BiOI (space group C2/m) | HSE06+D3(BJ) | computed min. direct gap: 2.032 eV [measured: BiOI (P4/nmm): smallest direct gap 1.94 eV (298 K, optical absorption)]
K3CsH4 (space group I4/mmm, no. 139), +1.6% biaxial strain in the (001) plane | DFT-PBEsol | computed min. direct gap: 2.394 eV
CaTi2O5 (space group C2) | DFT-HSE06 (remark: doubtful: the cell isn't fully relaxed) | computed min. direct gap: 4.457 eV
MgCu2SiSe2Te2 (space group C2, no. 5) | DFT (LDA) | computed min. direct gap: 0.666 eV
SrHfO3 (space group Cmcm) | DD-r2SCANH | computed min. direct gap: 5.940 eV [measured: SrHfO3 (Pnma): band gap 6.1 eV (film, spectroscopic ellipsometry)]
CsRbI2O6 (space group Pm, no. 6) | optB86b-vdW | computed min. direct gap: 2.504 eV
Y2CS (space group R3m, no. 160), -2.25% biaxial strain in the (11-20) plane | DFT (LDA) | computed min. direct gap: 0.191 eV
In2CdSiAs4 (space group I-42m, no. 121) | HISS+SOC | computed min. direct gap: 1.284 eV | harmonic average of the effective mass of holes over crystal directions: 0.172 m_0